Computed values

r2SCAN run on ordered In0.25Al0.75Sb (Pmn2_1) finished: ion-clamped dielectric constant (r²SCAN) = 10.73
r2SCAN run on BaCaH4 (P21/m) finished: ion-clamped dielectric constant (r²SCAN) = 4.14
r2SCAN run on HgMgSi2P4 (I-4) finished: ion-clamped dielectric constant (r²SCAN) = 9.72
r2SCAN run on CaMgTe2 (Fd-3m) finished: ion-clamped dielectric constant (r²SCAN) = 6.61
r2SCAN run on tetragonal rutile SnO2 finished: ion-clamped dielectric constant (r²SCAN) = 4.09; vs lab value: electronic permittivity 4.1 (approximate value)
r2SCAN run on Sr6NaO6F (R-3) finished: ion-clamped dielectric constant (r²SCAN) = 3.27
r2SCAN run on AlGaSe3 (Cc) finished: ion-clamped dielectric constant (r²SCAN) = 6.14
r2SCAN run on β-Si3N4 (P63/m) finished: ion-clamped dielectric constant (r²SCAN) = 4.00; vs lab value: electronic permittivity 4
r2SCAN run on Cs4Li4Cu2Ga2Se5S3 (P1) finished: ion-clamped dielectric constant (r²SCAN) = 4.61
r2SCAN run on β-SnF2 finished: ion-clamped dielectric constant (r²SCAN) = 3.24
r2SCAN run on Rb12Zn17GeS24 (C2) finished: ion-clamped dielectric constant (r²SCAN) = 4.27
r2SCAN run on Al2BeSi34C36 (Cm) finished: ion-clamped dielectric constant (r²SCAN) = 6.74
r2SCAN run on TiRb2O3 (Cmce) finished: ion-clamped dielectric constant (r²SCAN) = 2.85
r2SCAN run on Sr3BaN2Br2 (R-3m) finished: ion-clamped dielectric constant (r²SCAN) = 4.64
r2SCAN run on ordered Mg0.5Hg0.5O (R-3m) finished: ion-clamped dielectric constant (r²SCAN) = 4.89
r2SCAN run on Cu3Na2RbP2 (R-3m) finished: ion-clamped dielectric constant (r²SCAN) = 9.53
r2SCAN run on GeSi3O (P3) finished: ion-clamped dielectric constant (r²SCAN) = 9.32
r2SCAN run on CaSnAs2 (I-42d) finished: ion-clamped dielectric constant (r²SCAN) = 9.16
r2SCAN run on ordered GeTe0.4S1.6 (I-4) finished: ion-clamped dielectric constant (r²SCAN) = 6.01
r2SCAN run on α-cristobalite SiO2 (P4_12_12) finished: ion-clamped dielectric constant (r²SCAN) = 2.20; vs lab value: electronic permittivity 2.21 (in the basal plane)
r2SCAN run on AsTeS2 (P1) finished: ion-clamped dielectric constant (r²SCAN) = 7.81
r2SCAN run on Mg7Zn10As2Te14 (Fmm2) finished: ion-clamped dielectric constant (r²SCAN) = 7.00
r2SCAN run on BiCa3I3 (Pmmm) finished: ion-clamped dielectric constant (r²SCAN) = 5.19
r2SCAN run on Ga3ZnHgAs3Se2 (P1) finished: ion-clamped dielectric constant (r²SCAN) = 9.98